Pd4GeSi3 (Pm) (+2% uniaxial strain along [100]) was studied in DFT (PBE), where its cell volume per atom equals 15.5 A^3/atom.
Pb2CGe (P-4m2) was studied in DFT (PBEsol), where its cell volume per atom equals 24.7 A^3/atom.
Fe3Ge (Pm-3m) was studied in PET-OMat-S (machine-learned potential), where its cell volume per atom equals 12.0 A^3/atom. Experiment gives Fe3Ge (P63/mmc) a volume of 12.21 Å³/atom (diffraction).
Cr6AlSiC4 (P-6m2) was studied in DFT (PBE) (remark: doubtful), where its cell volume per atom equals 10.2 A^3/atom.
Within DFT (r2SCAN), MgCd2Zn3O6 (Cm) (under an applied pressure of 15 GPa) is found to have a cell volume per atom of 12.0 A^3/atom.
Within PET-OMAD-S (machine-learned potential), Sn2GeSi (R3m) (ε_[0001] = -2%, uniaxial) is found to have a cell volume per atom of 27.4 A^3/atom.
Within PET-MAD-S 1.6 (machine-learned potential), Zr2CSn MAX phase is found to have a cell volume per atom of 18.2 A^3/atom.
Within PET-OMat-S (machine-learned potential), ZrCrN2 (P4/mmm) ((001) biaxial strain, ε = +2.25%) is found to have a cell volume per atom of 11.3 A^3/atom.
Within SevenNet-0 (machine-learned potential), hafnium oxide (Pbca) is found to have a cell volume per atom of 11.7 A^3/atom. In the lab, HfO2 (Pbca) shows a volume of 11.04 Å³/atom (diffraction).
Within TPSS, Pb6O (P-31c) ((0001) biaxial strain, ε = -3%) is found to have a cell volume per atom of 26.4 A^3/atom.
TeO3 (R-3c) (at 10 GPa) was studied in PET-MAD-S 1.6 (machine-learned potential), where its cell volume per atom equals 10.7 A^3/atom. In experiments on TeO3 (R-3c) at ambient pressure, the volume is 11.35 Å³/atom (diffraction).
HfWO5 (I4mm) was studied in DFT (PBEsol), where its cell volume per atom equals 18.9 A^3/atom.
AuBiSn2O6 (Pmm2) was studied in MACE-MPA-0 (machine-learned potential), where its cell volume per atom equals 14.6 A^3/atom.
silicon carbide (Pmm2) ((010) biaxial strain, ε = +2.4%) was studied in GFN1-xTB (tight binding), where its cell volume per atom equals 11.7 A^3/atom. In the lab, unstrained SiC (24-layer polytype, R3m) shows a volume of 10.37 Å³/atom (diffraction).
Hf2CSi (Pmmn) (under an applied pressure of 3 GPa) was studied in DFT (PBEsol), where its cell volume per atom equals 15.1 A^3/atom.
Within PET-OMAD-S+D3(BJ) (machine-learned potential), MoW3S6Se2 (Cm) is found to have a cell volume per atom of 17.0 A^3/atom.